HfZr2N3 (space group P-6m2), +1% biaxial strain in the (0001) plane by PBEsol → density of electronic states g(E) within roughly 0.4 eV on either side of the Fermi level 0.243 states/eV per atom, elastic strain energy 4.151 meV atom⁻¹, average in-plane stress (σ_xx + σ_yy)/2 (tensile > 0) 6.019 GPa
CdPbSi2O7 (space group C2) by PBE+D3(BJ) → E_f -1.98 eV per atom
Zr2GeSiO8 (space group No. 143), +1.5% uniaxial strain along [11-20], other dimensions held by PBEsol → electron effective mass m* 0.80 mₑ
BiMnNa (space group No. 129), +1.5% biaxial strain in the (110) plane by LDA → hole conductivity effective mass (directional harmonic mean) 0.231 mₑ, largest local spin magnetic moment μ_spin 3.733 μ_B; vs expt.: unstrained BiMnNa (PbFCl type, P4/nmm): ordered moment = 4.58 μB (for Mn, extrapolated to 0 K)
SnSi7C8 (space group Pm) by PET-MAD-S 1.6 (machine-learned potential) → incompressibility 202 GPa
Sn2Li7 (space group No. 65), +1% uniaxial strain along [010] by rev-vdW-DF2 → V/N 18.0 Å3/atom; vs expt.: unstrained Sn2Li7 (Cmmm): volume = 17.84 Å³/atom (diffraction)
W4Cr (space group R-3m), -1% biaxial strain in the (11-20) plane by PBE → lattice parameter a 4.404 angstrom, unit cell dimension c 13.40 angstrom, mass density 17.27 g/cc, ⟨d_NN⟩ 2.671 angstrom, d_min(Cr–first shell) 2.669 angstrom, longest center-to-vertex distance in the Cr coordination polyhedron 2.713 angstrom
InSbSe3, nanosheet by PBE (remark: doubtful) → ionization energy 5.07 eV
MoSe2 (molybdenum diselenide), nanosheet, -0.5% biaxial strain in its plane by Stillinger-Weber (force field) → elastic strain energy 0.667 meV atom⁻¹, average in-plane stress (tensile positive) -0.687 N/m
Mo2SSe2Te (space group No. 156), at 4 GPa by PBE+D3(BJ) → theoretical minimum direct band gap 0.982 eV
MoSSe (space group P-6m2), at 3 GPa by B3LYP → theoretical energy gap 1.51 eV; vs expt.: MoSSe (P3m1): band gap = 1.96 eV (film, 1 layer, 13 K, scanning tunnelling spectroscopy)
W4S7Se (space group No. 156), +5.4% shear strain between [1-100] and [0001] by revTPSS → theoretical minimum direct band gap 1.387 eV